Calculated properties

Calculations on the (110) facet of Y$_2$MgCa (P4/mmm) (5.3 Å thick) with r²SCAN+SOC yield a specific surface energy of 0.8 J/m².

With PET-OMat-S (machine-learned potential), we obtain for Pb$_5$S$_2$Se$_3$ (Immm) a lowest zone-centre optic mode frequency (negative when imaginary) of -32.63 cm^-1.

With r2SCAN meta-GGA, we obtain for K2TeSe3 (P21/c) a calculated max. energy gap near E$_F$ of 2.095 eV and a calculated gap between the highest occupied and lowest unoccupied levels of 2.095 eV.

With HISS, we obtain for neutral Pd$_{\mathrm{Sc}}$ (next to 8 Pd and 6 Sc) in Pd$_3$IrSc$_4$ (P4/mmm) (32-atom supercell) a near-Fermi-level density of states (DOS, window half-width ≈ 0.4 eV) of 0.402 states/eV per atom.

Calculations on Cu$_{16}$Rh$_4$TiTa$_3$ (P-43m) with r2SCAN meta-GGA yield a mean atomic volume of 13 Å³ per atom.

With SevenNet-0+D3(BJ) (machine-learned potential), we obtain for MnMgRb$_2$F$_6$ (P4/mmm) (remark: not the ground state) a shear modulus (VRH average) of 33.76 GPa, a VRH-averaged elastic modulus E of 85.64 GPa, a c$_{11}$ of 107.3 GPa, a c$_{12}$ of 42.18 GPa, a c$_{13}$ of 36.83 GPa and a c$_{33}$ of 108.6 GPa.

Calculations on P$_{\mathrm{As}}$ in half-Heusler IrTiAs (site fraction 1/16) with evGW0@r²SCAN yield a calculated max. energy gap near E$_F$ of 0.918 eV and a calculated gap between the highest occupied and lowest unoccupied levels of 0.918 eV.

With r2SCAN meta-GGA, we obtain for Fe$_4$Bi$_2$SO$_8$ (Pm) (mid pair) (remark: not the ground state) a calculated max. energy gap near E$_F$ of 0.632 eV and a calculated gap between the highest occupied and lowest unoccupied levels of 0.632 eV.

With DFT (PBEsol), we obtain for CoNiInSb (P21) a near-Fermi-level density of states (DOS, window half-width ≈ 0.2 eV) of 0.603 states/eV per atom, a shear modulus (VRH average) of 18.35 GPa, a VRH-averaged elastic modulus E of 52.64 GPa, an isotropic Poisson ratio (VRH) of 0.434, an aggregate compressional wave velocity V$_P$ of 4.080 km/s and a transverse elastic wave velocity in the polycrystal of 1.389 km/s.

With r²SCAN+D3(BJ)-ATM+SOC, we obtain for the (11-20) facet of TiZr$_2$N (P6$_3$/mmc) (4.8 Å thick) (remark: doubtful: it includes the strain energy of another functional's geometry) a specific surface energy of 2.2 J/m².

Calculations on the (100) facet of Ag$_3$PSe$_4$ (Pmn2$_1$) (7.8 Å thick) with HSE12 yield a conduction band minimum below the vacuum level of 3.5 eV.

With r2SCAN meta-GGA, we obtain for InCoYLa (Cmc2$_1$) a formation enthalpy of -0.3 eV/atom.

With r2SCAN meta-GGA, we obtain for the (100) facet of AlCu$_3$Ti$_2$ (Cmmm) (4.1 Å thick) a net spin moment of 0.5 Bohr magnetons per atom.

With r2SCAN meta-GGA, we obtain for In$_{\mathrm{Al}}$ (site 3 of 4) in Al$_4$GaP$_2$As$_3$ (Cm) (site fraction 1/12) a unit-cell edge length a of 13.17 Å, a length of lattice vector b of 3.975 Å, a unit cell dimension c of 9.732 Å, a ⟨d$_{NN}$⟩ (dopant site, 4-fold coordination) of 2.572 Å and a relative change in mean atomic volume of 1.458 %.

Calculations on Fe$_4$TiZr$_3$H$_4$ (Fmm2) with DFT (PBEsol) yield a K$_0$ of 159 GPa.

Calculations on a neutral C-on-B antisite in CaPt2B2C (I4/mmm) (30-atom cell) with revTPSS yield a near-Fermi-level density of states (DOS, window half-width ≈ 0.4 eV) of 0.183 states/eV per atom.

Calculations on AlCo$_2$RuC (P4/mmm) with HSE06 hybrid DFT yield a near-Fermi-level density of states (DOS, window half-width ≈ 0.4 eV) of 0.231 states/eV per atom, a spin polarization ratio near the Fermi energy of 27.15 % and a largest atomic spin magnetic moment of 1.457 μB.

With RS-DDH, we obtain for half-Heusler PtTiGe (F-43m) a calculated max. energy gap near E$_F$ of 1.290 eV and a calculated gap between the highest occupied and lowest unoccupied levels of 1.290 eV.

Calculations on S substituting for N (6-fold site) in Sr2BN2F (Pnma) (1 in 16) with r2SCAN meta-GGA yield a calculated gap between the highest occupied and lowest unoccupied levels of 1.179 eV.

With DFT (PBEsol), we obtain for Ta substituting for Hf (next to 5 Hf, 4 Rh and 4 Zr) in Hf3ZrRh2 (P4mm) (1 in 12) an energy of substitution of 0.4 eV.

With HSE03, we obtain for the (11-20) facet of NbTa$_3$C$_2$N$_2$ (P-6m2) (7.4 Å thick) (remark: doubtful: it includes the strain energy of another functional's geometry) a specific surface energy of 2.9 J/m².

With DFT (PBEsol), we obtain for Fe substituting for Cr (14-fold site) in V4MoCr3 (Pmmm) (1 in 12) an energy of substitution of -0.6 eV.

Calculations on Al5GaP5As (P1) with DFT (PBEsol) yield a mean atomic volume of 21 Å³ per atom.

Calculations on neutral V$_{\mathrm{O}}$ (site 2 of 2) in barium dioxide (BaO$_2$) (Cmce) (24-atom supercell) with AM05 yield a calculated max. energy gap near E$_F$ of 2.795 eV and a calculated gap between the highest occupied and lowest unoccupied levels of 2.795 eV.

With HSE12s, we obtain for a 2D sheet of MoSnSe$_3$Te (Pm) (1L) (remark: doubtful) a vacuum work function of 5.7 eV.

Calculations on Ga$_2$GeBi (I-42d) with DFT (PBEsol) yield a lowest zone-centre optic mode frequency (negative when imaginary) of 35.99 cm^-1.

Calculations on HgCd$_3$MgTe$_5$ (Cm) with PET-OMat-S (machine-learned potential) yield a mean atomic volume of 36 Å³ per atom.

Calculations on neutral V$_{\mathrm{Ag}}$ in Ga$_8$InAg$_6$ (R-3) (supercell size: 30 atoms, reference: pure elements) with r²SCAN+D3(BJ) yield a ΔE$_f$ of 0.4 eV.

With OFR2, we obtain for the (100) surface of Ga5Al7 (C2/m) (13.1 Å film) (remark: doubtful) a near-Fermi-level density of states (DOS, window half-width ≈ 0.2 eV) of 0.360 states/eV per atom.

Calculations on Sc substituting for Ti in TiV2MoO6 (R3) (1 in 4) with r2SCAN meta-GGA (remark: doubtful) yield a total magnetic moment per cell of 7 μB and a largest atomic spin magnetic moment of 2.028 μB.

Calculations on Ga substituting for Al in rhombohedral LaAlO3 (R-3c) (1 in 8) with revPBE0 yield a calculated max. energy gap near E$_F$ of 6.233 eV and a calculated gap between the highest occupied and lowest unoccupied levels of 6.233 eV. Measurements on undoped LaAlO3 (R-3c) find a band gap of 5.6 eV (single crystal, optical measurement).

With HSE06 hybrid DFT, we obtain for the (110) facet of In$_4$MgCa$_3$ (P4/mmm) (5.3 Å thick) (remark: doubtful: it includes the strain energy of another functional's geometry) a specific surface energy of 0.6 J/m².